{"compound": "rock-salt ScN", "space_group": "Fm-3m", "system": "+3.6% biaxial strain in the (001) plane", "method": "r2SCANh", "theoretical VBM–CBM gap [eV]": 0.87, "experiment": "unstrained ScN (Fm-3m): band gap = 0.9 eV"}
{"compound": "trigonal Ga5AlN6", "space_group": "P31m", "system": "+0.75% biaxial strain in the (0001) plane", "method": "PBEsol", "theoretical VBM–CBM gap [eV]": 1.98}
{"compound": "hexagonal AgCuN", "space_group": "P-6m2", "method": "LDA", "density of states within about 0.2 eV of the Fermi energy [states/eV per atom]": 0.387, "Fermi-surface average of vF [10⁵ m/s]": 5.435}
{"compound": "wurtzite GaP", "method": "BLYP", "theoretical minimum vertical band gap [eV]": 1.051, "experiment": "GaP (wurtzite, P63mc): band gap = 2.13 eV (nanostructure, 4 K)"}
{"compound": "tetragonal RhPt", "space_group": "P4/mmm", "system": "-0.8% biaxial strain in the (110) plane", "method": "PBEsol+SOC", "density of states within about 0.2 eV of the Fermi energy [states/eV per atom]": 1.545}
{"compound": "monoclinic Mn3NiCu2Al6", "space_group": "P2/m", "system": "at 1.5 GPa", "method": "PBE", "a-axis lattice constant [Å]": 7.157, "cell length b [Å]": 2.789, "c lattice constant [Å]": 8.380, "density [g/cm³]": 5.525, "avg. NN distance rNN [Å]": 2.548, "shortest center-to-vertex distance in the Cu coordination polyhedron [Å]": 2.573}
{"compound": "tetragonal La2YTi3O9", "space_group": "P4/mmm", "system": "on the lattice of La2YAl3O9", "method": "r2SCAN", "density of states within about 0.4 eV of the Fermi energy [states/eV per atom]": 0.328}
{"compound": "monoclinic RuPdNi2Si4", "space_group": "Pm", "method": "SevenNet-l3i5 (machine-learned potential)", "remark": "doubtful: it relaxed to a cell whose proportions differ from the given one's by over 8%; without LO-TO splitting", "ω_max(Γ) [cm-1]": 380}
{"compound": "orthorhombic SnSi2Ge3", "space_group": "Imm2", "system": "+2.4% biaxial strain in the (001) plane, other dimensions held", "method": "PBEsol", "strain energy [meV per atom]": 12.46, "mean in-plane stress σ∥ (positive = tensile) [GPa]": 3.492}
{"compound": "monoclinic In2GaAlO6", "space_group": "Cm", "system": "+1% biaxial strain in the (001) plane", "method": "LDA", "strain energy [meV per atom]": 1.582, "mean in-plane stress σ∥ (positive = tensile) [GPa]": 2.248}
{"compound": "trigonal YScInN3", "space_group": "P3m1", "method": "PBEsol", "static dielectric constant": 45.4}
{"compound": "orthorhombic PbV2O6", "space_group": "Pnma", "system": "+3.6% shear strain between [001] and [010]", "method": "r2SCAN", "theoretical VBM–CBM gap [eV]": 2.21, "experiment": "unstrained PbV2O6 (Pnma): band gap = 2.6 eV"}
{"compound": "trigonal Zr4Al2CN", "space_group": "P-3m1", "method": "rev-vdW-DF2", "remark": "doubtful: it includes the strain energy of another functional's geometry", "formation energy per atom [eV atom⁻¹]": -0.97}
{"compound": "tetragonal HfO2", "space_group": "P42/nmc", "method": "GW (G0W0 from PBE)", "theoretical VBM–CBM gap [eV]": 6.05, "experiment": "HfO2 (phase not stated): band gap = 5.6 eV (approximate, gate dielectric)"}
{"compound": "trigonal Hg3SSeTe", "space_group": "P3m1", "method": "PBE", "volume [Å3/atom]": 31.5}
{"compound": "CdHgZnTe3", "space_group": "P3m1", "system": "-2.4% biaxial strain in the (0001) plane", "method": "Stillinger-Weber (force field)", "volume [Å3/atom]": 31.0}